formula & symmetry & functional & remark & cell volume per atom [A^3/atom] & lab value \\
\hline
Sr$_{2}$GeO$_{4}$ & I4/mmm, no. 139 & HSE06 & - & 13 & - \\
iridium copper oxide IrCuO$_{4}$ & I4$_{1}$md, no. 109 & PBEsol & - & 10 & - \\
Ba-Ir-Al compound Ba$_{2}$IrAl & R3m, no. 160 & r²SCAN & - & 37 & - \\
ordered RbNa$_{0.5}$Li$_{0.5}$CuAs & Pm, no. 6 & HSE06 & - & 27 & - \\
strontium calcium magnesium phosphide SrCaMgP$_{2}$ & Cmc2$_{1}$, no. 36 & PBEsol & - & 24 & - \\
La-Ni-Sn compound La$_{2}$NiSn$_{4}$ & Amm2, no. 38 & r²SCAN & - & 26 & - \\
Co-Cu-Ag compound Co$_{7}$CuAg$_{2}$ & Amm2, no. 38 & r²SCAN & - & 13 & - \\
potassium platinum silver oxide K$_{5}$PtAgO$_{2}$ & P4/mmm, no. 123 & SevenNet-0 (machine-learned potential) & - & 30 & - \\
tin oxide Sn$_{3}$O$_{4}$ & P2$_{1}$/c, no. 14 & HSE06+D3 & - & 16 & - \\
rhodium zinc antimonide RhZnSb & F$\bar{4}$3m, no. 216 & r2SCAN+D3(BJ) & - & 18 & - \\
potassium chromium sulfide KCrS$_{2}$ & P$\bar{3}$m1, no. 164 & PBEsol & - & 20 & KCrS2 (R-3m): volume 19.99 Å³/atom (diffraction) \\
BaSb$_{2}$B$_{2}$O$_{7}$ & R32, no. 155 & PBEsol & - & 14 & - \\
Rb-K-Cd-Sn compound RbKCdSn & Amm2, no. 38 & PBEsol & - & 38 & - \\
manganese rhodium gold antimonide Mn$_{2}$RhAuSb$_{2}$ & P$\bar{4}$m2, no. 115 & SevenNet-l3i5 (machine-learned potential) & - & 20 & - \\
Hf3ZrPt4Ga2Bi2 & C2 & r²SCAN & - & 21 & - \\
Fe3Al2 & Fdd2 & PBEsol & - & 12 & - \\
antiferroelectric KCN & - & PET-OMAD-S (machine-learned potential) & - & 22 & - \\
Fe-Rh-Pt compound FeRh$_{5}$Pt$_{4}$ & P4/mmm, no. 123 & PET-OMat-S (machine-learned potential) & not the ground state & 14 & - \\
ordered Cs$_{0.5}$Rb$_{0.5}$CO & Cmcm, no. 63 & r²SCAN & - & 20 & - \\
Sr-La-Cu compound SrLa$_{2}$Cu$_{6}$ & P6/mmm, no. 191 & PBEsol & - & 20 & - \\
Na$_{3}$FeSiCO$_{7}$ & P2$_{1}$/m, no. 11 & PET-OMat-S+D3(BJ) (machine-learned potential) & not the ground state & 12 & - \\
cobalt platinum boride CoPtB$_{2}$ & C2/m, no. 12 & PBEsol & - & 9 & - \\
NaCl-type NpTe & - & PET-OMat-S (machine-learned potential) & - & 30 & - \\
barium gold silicide Ba$_{2}$AuSi & R3m, no. 160 & PET-MAD-S 1.6 (machine-learned potential) & - & 40 & - \\